DFT results

Within r2SCAN+rVV10, H5P3O10 (#1) (no spin) is found to have a formation energy from the elements of -1.78 eV/atom.

Within r²SCAN, CuEu2LiSb2 (#59) is found to have a highest magnetic moment on any atom of 6.88 μB, a net magnetization of 1.07 T, a magnitude of the spin polarisation of the Fermi-level density of states of 100 % and an energetic preference for ferromagnetism over the lowest-lying alternative ordering of 9 meV per magnetic atom.

Within r2SCAN+rVV10, Cu2YLuTe4 (#10) is found to have a formation energy from the elements of -1.01 eV/atom.

Within r2SCAN+rVV10, PbCdC2N4 (#122) is found to have an average volume per atom of 15.0 A^3/atom.

LaPS (#11) was studied in r2SCAN+rVV10, where its net magnetization equals 0.00 Bohr magnetons per atom.

V2CrO3 (#123) (no spin) was studied in GGA-PBE, where its mass density equals 5.70 g cm⁻³, its atomisation energy per atom equals 5.82 eV/atom and its DOS at the Fermi level equals 0.80 per eV per atom.

CrCsO2 (#43) was studied in r2SCAN+U, where its mass density equals 4.94 g cm⁻³ and its DOS at the Fermi level equals 0.07 per eV per atom.

Within HSE, ScCu5S4 (#12) is found to have a theoretical smallest direct gap of 1.56 eV.

LiB6S3 (#12) was studied in GGA-PBE, where its mass density equals 2.43 g cm⁻³ and its atomisation energy per atom equals 5.22 eV/atom.

FeGeN2 (#33) was studied in r²SCAN, where its formation energy from the elements equals -0.10 eV/atom.

Within G₀W₀@r2SCAN, Ag2S4O13 (#5) (start: r²SCAN) is found to have a minimum direct gap from r²SCAN-based G₀W₀ of 6.50 eV and a minimum direct gap minus fundamental gap from G0W0 on top of r2SCAN of 0.10 eV.

Within HSE, Ba2NBr (R-3m) is found to have a theoretical band gap of 1.91 eV.

Within r²SCAN, ScLi3Cl6 (#12) is found to have a net magnetization of 0.00 Bohr magnetons per atom.

Within r²SCAN, Al3Os2 (#139) (no spin) is found to have a formation energy from the elements of -0.56 eV/atom.

AlLaBaO4 (#107) was studied in r²SCAN, where its mass density equals 6.41 g cm⁻³, its decomposition energy (negative if stable) equals 78 meV per atom and its atomisation energy per atom equals 6.32 eV/atom.

hollandite-type manganese dioxide was studied in G₀W₀@HSE06, where its minimum direct quasiparticle gap within a single spin channel (G_0W_0, HSE06 starting point) equals 3.31 eV, its spin splitting of the conduction band edge (HSE06+G0W0) equals 0.00 eV, its HSE06+G0W0 band gap equals 3.26 eV and its splitting between majority- and minority-spin valence band edges in HSE06-based G0W0 equals 0.00 eV. Experimentally, it has a band gap of 1.3 eV (α).

ordered GeSe0.5S0.5 (#160) was studied in r2SCAN+rVV10, where its mass density equals 4.90 g cm⁻³, its decomposition energy (negative if stable) equals 81 meV per atom and its atomisation energy per atom equals 3.66 eV/atom.

RuPtF6 (#148) was studied in r²SCAN, where its average volume per atom equals 13.2 A^3/atom.

ScLiCs2I6 (#164) was studied in DD-r2SCANH with spin-orbit coupling, where its offset of the lowest direct gap above the band gap computed with DD-r²SCANH equals 0.02 eV.

potassium tetrafluorobromate (#140) was studied in r²SCAN, where its formation energy from the elements equals -1.74 eV/atom. When it is measured, the formation enthalpy is -967.4 kJ/mol (quoted from Shagalov's 2010 dissertation).

Within r²SCAN, Gd2Na4O5 (#139) is found to have a highest magnetic moment on any atom of 6.83 μB, a net magnetization of 0.00 T and an energetic preference for ferromagnetism over the lowest-lying alternative ordering of -1 meV per magnetic atom.

Pd4LaSb12 (#204) was studied in r²SCAN, where its average volume per atom equals 25.8 A^3/atom.

silicon carbide (#164) was studied in GGA-PBE, where its formation energy from the elements equals -0.09 eV/atom. Experimentally, SiC (cubic, beta, F-43m) has a formation enthalpy of -65.3 kJ/mol (298.15 K).

IrZnLi4O6 (#12) was studied in r²SCAN, where its formation energy from the elements equals -1.65 eV/atom.